Q: What does LDA give for a neutral V(Co) center (site 1 of 2) in NiCo₃Si₈ in I4/mmm (cell size N_atoms = 24)?
A: The average outward breathing displacement of the defect's nearest neighbours is -0.054 Å and the maximum host-atom displacement Δr_max is 0.082 Å.

Experiment gives bulk MgSiN2 (Pna21) a band gap of 5.6 eV (X-ray emission and absorption).
Task: estimate the LAK result for the orthorhombic magnesium silicon nitride (010) surface in Pna2₁ (16.2 Å thick film).
Answer: calculated band-gap energy 3.5 eV

Task: estimate the LDA result for a sheet of ordered W₀.₅Mo₀.₅STe in Pm (2 monolayers).
Answer: calculated band-gap energy 0.0 eV

Task: estimate the PBE result for ordered RbCsSe₁.₅S₁.₅ in Cm.
Answer: unit cell dimension a 10.96 Å, unit-cell parameter b 7.953 Å, lattice parameter c 8.279 Å, ρ 3.542 g/cc, ⟨dNN⟩ 2.739 Å and β (conventional cell) 90.10 deg

Q: What does PBEsol give for Al₁₁NiTi₄ in P4mm?
A: The electronic density of states near the Fermi level (within about 0.4 eV) is 0.523 states/eV per atom, the spin polarisation of the electronic states near the Fermi level is -2.04 % and the highest spin moment of any atom is 0.313 μ_B.

Experiment gives bulk CaF2 (Fm-3m) a smallest direct gap of 12.1 eV (far-UV reflectance).
Q: What does PBEsol give for the (010) surface of CaF2 in Pmc21 (12.5 Å film)?
A: The calculated minimum direct band gap is 5.786 eV.

Q: What does PW91 give for the VTiO₄ (100) surface in Cmmm (6.5 Å thick film)?
A: The net magnetic moment μ is 0.2 μB/atom.

When SrF2 (Fm-3m) is measured, the volume is 15.54 Å³/atom (diffraction).
Q: What does WC give for cubic SrF2 in Fm-3m?
A: The cell volume per atom is 16 Å³/atom.

Task: estimate the PBE+D3(BJ) result for HfZrCl8 in P2.
Answer: mixing enthalpy with respect to P2/c HfCl₄ and P2/c ZrCl₄ -0.109 meV/atom

Task: estimate the PET-OMat-S (machine-learned potential) result for CoMnB₄ in Pmm2 (remark: without LO-TO splitting).
Answer: highest phonon wavenumber at q = 0 (without LO–TO splitting) 849 1/cm

Q: What does PBE+D3(BJ) give for a sheet of Ta₃S₅Te in Cm (1-layer-thick film)?
A: The ⟨dNN⟩ is 2.471 Å, the thickness t measured between outermost atomic centres is 3.514 Å, the unit cell dimension a is 3.337 Å and the unit-cell parameter b is 18.02 Å.

Task: estimate the PBE+rVV10L result for the (100) surface of C54 TiGe2 in Fddd (3.7 Å film).
Answer: electronic density of states near the Fermi level (within about 0.2 eV) 0.675 states/eV per atom

Task: estimate the PBE result for a neutral rubidium-on-potassium antisite in KRbBrI in No. 123 (32 atoms per supercell, pure elements as reference).
Answer: defect formation enthalpy ΔHf 0.0 eV

Q: What does PBEsol+D3(BJ) give for a sheet of Hg₃AsSe₃SI in P6₃mc (3 monolayers)?
A: The directional harmonic mean hole mass ⟨1/mh*⟩⁻¹ is 0.547 m_0.

In the lab, CdF2 (Fm-3m) shows a band gap of 7.8 eV (an indirect gap, at an unstated temperature).
Task: estimate the HSE06@PBE result for cubic cadmium(II) fluoride.
Answer: calculated band-gap energy 5.1 eV

Experiment gives CaSnO3 (Pm-3m) a volume of 10.97 Å³/atom (diffraction).
Task: estimate the PBE result for calcium tin oxide in I4/mcm.
Answer: cell volume per atom 13 Å³/atom